When Mn2Sb [P4/nmm] is calculated with MACE-MPA-0 (machine-learned potential) (remark: not the ground state), the volume is 16.7 Å³ per atom. When Mn2Sb (P4/nmm) is measured, the volume is 18.17 Å³/atom (diffraction).
We ran PBE+D3(BJ) on a neutral Nb vacancy (next to 6 Br) in NbPBr [P-6m2, No. 187] (-0.75% biaxial strain in the (0001) plane, 24-atom supercell) and found that its mean outward shift of the defect site's first shell of neighbours is -0.127 Å and its largest shift of a host atom is 0.145 Å.
We ran SevenNet-l3i5 (machine-learned potential) on ZrTa2Si9C12 [P31m, No. 157] and found that its transverse speed of sound in a polycrystal is 4.194 km/s and its elastic Debye temperature is 616.3 K.
When a (110) slab of delta-TiH2 (7.7 Å thick layer) is calculated with DFT (r2SCAN), the density of states within about 0.2 eV of the Fermi level is 0.458 states/eV per atom.
When a two-dimensional structure of SiS2 [P42/nmc, No. 137] (2-layer) is calculated with r2SCAN+D3(BJ) (remark: doubtful), the hole mass (harmonic mean over directions) is 0.626 m_e.
We ran revPBE on the (0001) surface of Mn3Pt [P63/mmc] (6.0 Å film) (remark: doubtful) and found that its work function is 4.95 eV.
We ran optB88-vdW on a neutral H interstitial in WTiMo2S8 [P-6m2] (36-atom cell, from the pure elements) (remark: doubtful: it includes the strain energy of another functional's geometry) and found that its defect formation energy is 1.37 eV.
We ran PET-OMat-S (machine-learned potential) on WMoN2 [Cm] and found that its energy of formation is -0.38 eV per atom.
When P incorporated on the Si sublattice (site 3 of 3) in ordered Ge0.625Si0.375 [P3m1, No. 156] (1/12 substitution) is calculated with hybrid DFT (HSE06) (remark: doubtful: the step to a band edge, which was taken from another method's bands, may not hold here), the computed gap between filled and empty levels is 0.000 eV.
We ran DFT (PBE) on In2GaAlP4 [P3m1, No. 156] and found that its computed widest gap near the Fermi level is 0.979 eV and its computed gap between filled and empty levels is 0.979 eV. Measurements on Al0.25Ga0.25In0.5P (alloy, F-43m) find a band gap of 2.25 eV (disordered alloy, at direct-indirect crossover composition).
We ran WC on a (11-20) slab of SrAl2Si2 [P-3m1, No. 164] (6.3 Å thick layer) (remark: doubtful: it includes the strain energy of another functional's geometry) and found that its surface energy is 0.96 J/m².
We ran DFT (PBE) on Sr2Ta2O7 [Fd-3m, No. 227] and found that its lattice constant a is 10.72 Å.
We ran DFT (PBE) on CoAg [P-6m2] and found that its energy of formation is 0.44 eV per atom.
We ran DFT (PBEsol) on a (11-20) slab of ordered SnS0.5Se0.5 [R-3m, No. 166] (4.1 Å thick layer) and found that its surface energy is 0.21 J/m².
When a (100) slab of ordered Zr0.5Ti0.5Si [P21/m, No. 11] (10.3 Å thick layer) is calculated with DFT (PBEsol), the mean distance to the nearest neighbour is 2.547 Å, the distance between the film's outermost nuclei is 8.757 Å and the shortest distance between two atoms is 2.411 Å.
When a two-dimensional structure of Mo3Se5S is calculated with DFT (PBEsol) (remark: doubtful: it includes the strain energy of another functional's geometry), the energy of mixing from MoSe2 and MoS2 as such sheets is -0.468 meV/atom.
When a neutral H interstitial in Ti8C5 [R-3m] (26-atom cell, from the pure elements) is calculated with DFT (PBE), the defect formation energy is -0.92 eV.
We ran DFT-LDA on In incorporated on the Cd sublattice (site 1 of 2) in Cd2TiSnO6 [R3, No. 146] (1/8 substitution) and found that its computed widest gap near the Fermi level is 1.975 eV and its computed gap between filled and empty levels is 0.000 eV.
When a neutral Se antisite on the S site (site 2 of 3) in ordered ZnS0.6Se0.4 [Cm, No. 8] (pure-element reservoirs, 30-atom supercell) is calculated with DFT (PBE) (remark: doubtful: it includes the strain energy of another functional's geometry), the defect formation energy is 0.38 eV.
When Fe incorporated on the Zn sublattice (site 2 of 2) in ordered Mg0.2Zn0.8O [Imm2, No. 44] (with 12.5% iron) is calculated with DFT (r2SCAN) (remark: doubtful: the moment doesn't fit the electron count, so bands are partly filled on this k-mesh), the net spin moment of the cell is 4.281 μB and the largest spin moment on one atom is 3.703 μB.
When Rb3CsCl3I [Pm-3m, No. 221] is calculated with HSE03, the computed widest gap near the Fermi level is 5.215 eV and the computed gap between filled and empty levels is 5.215 eV.
We ran DFT (PBE) on ordered In0.8Al0.2As [Cm, No. 8] and found that its bulk modulus is 53 GPa.
When the (001) surface of rock-salt ZrN [Fm-3m] (9.1 Å film) is calculated with PW91, the density of states within about 0.2 eV of the Fermi level is 0.422 states/eV per atom.
We ran revTPSS on RhCu3 [Cmmm, No. 65] (remark: doubtful: it includes the strain energy of another functional's geometry) and found that its energy of formation is 0.04 eV per atom.
We ran DFT (PBEsol) on As incorporated on the Ge sublattice in ordered PtGe0.5Si0.5 [P21/m, No. 11] (with 25% arsenic) and found that its density of states within about 0.4 eV of the Fermi level is 0.324 states/eV per atom.
We ran DFT (PBE) on NaLaHfZrO6 [I-4] and found that its volume is 13.7 Å³ per atom.
We ran DFT (PBE) on Mo substituting for Hf in HfZr2CN2 [I4mm] (1 in 5) and found that its density of states within about 0.4 eV of the Fermi level is 0.253 states/eV per atom.
We ran revPBE on the (001) surface of C49 TiSi2 [Cmcm] (3.6 Å film) and found that its density of states within about 0.2 eV of the Fermi level is 0.701 states/eV per atom.
We ran DFT-LDA on Ir substituting for Ni in Ni [Fm-3m] (1 in 27) and found that its lattice constant a is 3.444 Å, its mean distance from the doped site to its 12 nearest neighbours is 2.456 Å and its change in volume per atom is 1.735 %.
We ran DFT (PBEsol) on CsI [Fm-3m, No. 225] and found that its energy of formation is -1.72 eV per atom. Measurements on CsI (Pm-3m) find a formation enthalpy of -337 kJ/mol (298 K).
We ran DFT (PBEsol) on a (111) slab of MnCo3 [Pm-3m, No. 221] (7.9 Å thick layer) (remark: doubtful) and found that its density of states within about 0.2 eV of the Fermi level is 1.815 states/eV per atom.
When ordered PdSi0.5Ge0.5 [P21, No. 4] is calculated with DFT (PBE), the volume is 15.8 Å³ per atom.